DFT results

With M05, we obtain for tetragonal ordered Ga0.5Al0.5N (P-4m2, #115) a calculated lowest direct bandgap of 5.095 eV.
Calculations on tetragonal ordered In0.25Ga0.25Al0.5N (I-42m, #121) (+2.4% (001) biaxial strain) with mBEEF yield a calculated lowest direct bandgap of 2.353 eV.
Calculations on Li2O (Pnma) (+1.6% uniaxial strain along [100]) with HSE06 yield a calculated lowest direct bandgap of 7.528 eV, an elastic strain energy of 1.035 meV per atom and a uniaxial stress (tension positive) of 2.791 GPa.
With PBEsol, we obtain for InAl2N3 (P-3m1) (+1% uniaxial strain along [1-100]) a calculated lowest direct bandgap of 2.848 eV.
Calculations on MgCd3Te4 (P3m1) with SCAN yield a calculated lowest direct bandgap of 1.285 eV.
Calculations on L-Mg2NF (+2% (110) biaxial strain) with HSE06@PBE yield a calculated lowest direct bandgap of 3.407 eV.
Calculations on rhombohedral ordered PbSe0.8Te0.2 (R-3m, #166) (+2% (0001) biaxial strain) with HSE06 yield a calculated lowest direct bandgap of 0.905 eV, an elastic strain energy of 5.402 meV per atom and an average in-plane stress (σ_xx + σ_yy)/2 (tensile > 0) of 1.397 GPa.
With HSE06, we obtain for orthorhombic K2Mg3SnP4 (C222, #21) a calculated lowest direct bandgap of 2.158 eV.
With M06-SX, we obtain for InGa2B2P5 (R3m) a calculated lowest direct bandgap of 1.004 eV.
With HSE06, we obtain for monoclinic KLaHf2O6 (C2/m, #12) a calculated lowest direct bandgap of 5.199 eV.
With GW (G₀W₀@r2SCAN), we obtain for monoclinic Ca6S5Te (C2/m, #12) a calculated lowest direct bandgap of 4.356 eV.
Calculations on MgTa2O6 (P42/mnm) (-0.8% uniaxial strain along [110]) with r2SCAN yield a calculated lowest direct bandgap of 3.470 eV. When MgTa2O6 (P42/mnm) is measured, the optical gap is 4.28 eV (at an unstated temperature, from the absorption edge in transmission, on a single crystal).